Compound  Symmetry  System  Method  Remark  Result  experimental value
YPt2Al  No. 194  -  r2SCAN+SOC  -  ΔHf -1.2 eV/atom  -
PtRhNiAl3  P4mm  -1.2% uniaxial strain along [110]  HSE06  -  mean density of states in a window of roughly ±0.2 eV centred on EF 0.236 states/eV per atom; energy relative to the unstrained structure 1.219 meV atom⁻¹; uniaxial stress (+ tensile, − compressive) -2.049 GPa  -
Au2CuIn  No. 59  -  r2SCAN+SOC  -  calculated band-gap energy 0.0 eV  -
C3F3BrN2S3  No. 11  constrained to the C3H3BrN2S3 lattice  HSE06+D3(BJ)  -  CBM effective mass 2.69 m₀  -
ordered Cu2ZnSi0.5Ge0.5Se3Te  No. 6  +1.8% shear, axes [010] and [100]  HSE06  -  calculated band-gap energy 0.9 eV  -
YPd2  No. 227  -  PET-OMat-S (machine-learned potential)  without LO-TO splitting  highest Γ-point phonon frequency 252 1/cm  -
D019 Fe3Ge  No. 194  +1.2% uniaxial strain parallel to [0001]  PBEsol  -  atomic volume 12 A^3/atom  unstrained Fe3Ge (P63/mmc): volume 12.21 Å³/atom (diffraction)
C14H30Cl2N4O8  No. 1  4 GPa  rVV10  -  atomic volume 7 A^3/atom  C14H30Cl2N4O8 (P1) at ambient pressure: volume 8.63 Å³/atom (293 K, diffraction)
ordered Ba0.5Sr0.5Ca2PBi  No. 107  -  r2SCAN  -  atomic volume 37 A^3/atom  -
CaAuBi  No. 194  2 GPa  r2SCAN+D3(BJ)-ATM  -  atomic volume 26 A^3/atom  CaAuBi (F-43m) at ambient pressure: volume 26.80 Å³/atom (diffraction)
Ba2MgMnO6  Fm-3m  -  PBEsol  -  net magnetic moment μ 0.1 Bohr magnetons per atom  -
Si3Ge4  No. 12  1 GPa  HSE06  -  calculated band-gap energy 1.1 eV  -
Sr2Pd4As3  No. 119  6 GPa  mBEEF  -  atomic volume 19 A^3/atom  -
tetragonal SrCuO2  -  -  PBEsol  -  elastic modulus C13 47.31 GPa; elastic modulus C33 172.6 GPa; elastic modulus C44 53.17 GPa; VRH Poisson's ratio 0.261; speed of sound (longitudinal, polycrystalline) 6.089 km/s; transverse acoustic velocity vT in polycrystalline form 3.465 km/s  -
Fe3Co2Ni  No. 164  -  AM05  doubtful: it includes the strain energy of another functional's geometry  ΔHf 0.0 eV/atom  -
Ba4Pd  No. 221  -  r2SCAN  -  ΔHf -0.3 eV/atom  -